Crystal; Symmetry; Case; Method; Result; measured
Y₃Te₂Se; I4/mmm; -; r2SCAN meta-GGA; "lattice parameter a 4.245 Å; length of lattice vector c 18.42 Å; theoretical density 6.011 g cm⁻³; mean nearest-neighbour distance 2.880 Å; minimum atomic pair distance r_min 2.737 Å"; -
Sr₁₄CaMg; P4/mmm; -; r2SCAN meta-GGA; "lattice parameter a 8.548 Å; length of lattice vector c 11.63 Å"; -
Ti₂MoSb; P4/mmm; zirconium incorporated on the titanium sublattice, 1 in 16; r2SCAN meta-GGA; "lattice parameter a 3.457 Å; length of lattice vector c 5.846 Å; average bond length at the dopant site (14 nearest neighbors) 3.067 Å; per-atom volume change ΔV/V0 1.187 %"; -
Cu₃Al; Pm3̄n; germanium incorporated on the aluminum sublattice, 1 in 8; r2SCAN meta-GGA; "lattice parameter a 4.613 Å; average bond length at the dopant site (12 nearest neighbors) 2.593 Å; per-atom volume change ΔV/V0 0.186 %"; -
Pd₆ZnIn₅; C2/m; lithium incorporated on the palladium sublattice (next to 7 In, 6 Pd and 1 Zn), 1 in 12; r2SCAN meta-GGA; "lattice parameter a 7.952 Å; lattice parameter b 13.69 Å; length of lattice vector c 4.556 Å; average bond length at the dopant site (14 nearest neighbors) 2.990 Å; per-atom volume change ΔV/V0 0.296 %"; -
wolframite-type ScTaO₄; -; iridium incorporated on the tantalum sublattice, 25% Ir; HSE06 hybrid DFT; "lattice parameter a 4.777 Å; lattice parameter b 5.663 Å; length of lattice vector c 5.119 Å; average bond length at the dopant site (6 nearest neighbors) 1.962 Å; per-atom volume change ΔV/V0 -0.723 %"; -
K2HfH6; P-62m; Rb substituting for K, 25% Rb; HSE06 hybrid DFT; "lattice parameter a 6.419 Å; length of lattice vector c 3.280 Å; average bond length at the dopant site (9 nearest neighbors) 2.776 Å; per-atom volume change ΔV/V0 2.802 %"; -
Sr₈ZnBi₅; I4̄; -; r2SCAN meta-GGA; "lattice parameter a 10.17 Å; length of lattice vector c 10.18 Å"; -
PtPd3Ni4Si8; Pm; -; r2SCAN meta-GGA; "lattice parameter a 5.382 Å; lattice parameter b 6.781 Å; length of lattice vector c 5.851 Å"; -
MgHg₅SeTe₅; Cm; -; r2SCAN meta-GGA; "lattice parameter a 19.88 Å; lattice parameter b 4.604 Å; length of lattice vector c 9.187 Å; β (conventional cell) 103.3 degrees"; -
MgVGaO₄; Imma; -; r2SCAN meta-GGA; "lattice parameter a 5.810 Å; lattice parameter b 5.871 Å; length of lattice vector c 8.393 Å"; -
K₂SrThSe₄; P2/m; -; HSE06 hybrid DFT; "lattice parameter a 7.666 Å; lattice parameter b 4.413 Å; length of lattice vector c 8.048 Å"; -
AuCu₂InSn₄; P3̄m1; platinum incorporated on the copper sublattice, 1 in 8; r2SCAN meta-GGA; "lattice parameter a 4.357 Å; length of lattice vector c 10.78 Å; average bond length at the dopant site (8 nearest neighbors) 2.772 Å; per-atom volume change ΔV/V0 0.472 %"; -
Ca₂SiSe₄; Cmmm; -; DFT (PBEsol); "lattice parameter a 8.522 Å; lattice parameter b 11.52 Å; length of lattice vector c 3.787 Å; theoretical density 3.788 g cm⁻³; mean nearest-neighbour distance 2.619 Å; mean nearest-neighbor distance dNN(Se) 2.522 Å"; -
Th3P4-type La₃Se₄; -; -; r2SCAN meta-GGA; lattice parameter a 9.106 Å; a = 9.048 Å (Th3P4 type)
K2NiF4-type Ca₂SiO₄; I4/mmm; vanadium incorporated on the silicon sublattice, 1 in 9; HSE06 hybrid DFT; "lattice parameter a 3.593 Å; length of lattice vector c 11.62 Å; average bond length at the dopant site (6 nearest neighbors) 1.887 Å; per-atom volume change ΔV/V0 1.472 %"; -
Ta₂Te₂Se; -; nanosheet; r2SCAN meta-GGA; "lattice parameter a 3.485 Å; lattice parameter b 20.57 Å; thickness t measured between outermost atomic centres 4.360 Å"; -
Ca₂Pd₃Zn; R3̄m; yttrium incorporated on the calcium sublattice, 1 in 8; r2SCAN meta-GGA; "lattice parameter a 5.598 Å; length of lattice vector c 12.36 Å; average bond length at the dopant site (16 nearest neighbors) 3.201 Å; per-atom volume change ΔV/V0 0.037 %"; -
CaPt3Al2; P6/mmm; Sc substituting for Ca, 25% Sc; r2SCAN meta-GGA; "lattice parameter a 5.547 Å; length of lattice vector c 3.965 Å; average bond length at the dopant site (18 nearest neighbors) 3.415 Å; per-atom volume change ΔV/V0 -0.038 %"; -
L12 CrPt3; Pm-3m; -; DFT (PBEsol); "lattice parameter a 3.861 Å; theoretical density 18.39 g cm⁻³; mean nearest-neighbour distance 2.730 Å; avg. distance from Cr to its 12 NNs 2.730 Å"; a = 3.874 Å (quoted Cr-Cr distance along the cube edge)
Rh₂In₉; P2₁/c; platinum incorporated on the rhodium sublattice, 1 in 8; r2SCAN meta-GGA; "lattice parameter a 7.014 Å; lattice parameter b 7.060 Å; length of lattice vector c 9.773 Å; average bond length at the dopant site (9 nearest neighbors) 2.844 Å; per-atom volume change ΔV/V0 0.246 %"; -
PtPd₃Te₈; P3̄m1; -; r2SCAN meta-GGA; "lattice parameter a 4.068 Å; length of lattice vector c 21.06 Å"; -
Co6GaAl5; Cmmm; -; r2SCAN meta-GGA; "lattice parameter a 3.998 Å; lattice parameter b 11.99 Å; length of lattice vector c 5.652 Å"; -
LiRaAgAs2; I-4m2; Pb substituting for As, 1 in 10; r2SCAN meta-GGA; "lattice parameter a 4.715 Å; length of lattice vector c 10.94 Å; average bond length at the dopant site (5 nearest neighbors) 2.859 Å; per-atom volume change ΔV/V0 2.480 %"; -
Zr₂MnIr₂NiAl₂; P4̄m2; -; r2SCAN meta-GGA; "lattice parameter a 4.388 Å; length of lattice vector c 6.228 Å"; -
In₇P₆As; R3m; sulfur incorporated on the phosphorus sublattice (site 6 of 6), 16.7% S; r2SCAN meta-GGA; "lattice parameter a 4.236 Å; length of lattice vector c 72.18 Å; average bond length at the dopant site (4 nearest neighbors) 2.620 Å; per-atom volume change ΔV/V0 2.199 %"; -
MnGaGe; P4/nmm; aluminum incorporated on the gallium sublattice, 1 in 8; r2SCAN meta-GGA; "lattice parameter a 3.916 Å; length of lattice vector c 5.911 Å; average bond length at the dopant site (9 nearest neighbors) 2.667 Å; per-atom volume change ΔV/V0 -5.582 %"; -
SrPt₂B; P3₂12; -; r2SCAN meta-GGA; "lattice parameter a 5.662 Å; length of lattice vector c 7.537 Å"; -
FeAuZn; P4/nmm; -; r2SCAN meta-GGA; "lattice parameter a 3.056 Å; length of lattice vector c 9.264 Å; theoretical density 12.22 g cm⁻³; mean nearest-neighbour distance 2.575 Å; minimum atomic pair distance r_min 2.443 Å"; -
Sr₃Ga₂P₄; C2/c; -; r2SCAN meta-GGA; "lattice parameter a 13.21 Å; lattice parameter b 10.22 Å; length of lattice vector c 6.659 Å"; -
Ta5Pt; C2/m; -; r2SCAN meta-GGA; "lattice parameter a 10.24 Å; lattice parameter b 3.375 Å; length of lattice vector c 6.399 Å; theoretical density 17.43 g cm⁻³; mean nearest-neighbour distance 2.821 Å; β (conventional cell) 108.8 degrees"; -
CrNi₆Sb; P4/mmm; -; r2SCAN meta-GGA; "lattice parameter a 3.623 Å; length of lattice vector c 7.176 Å"; -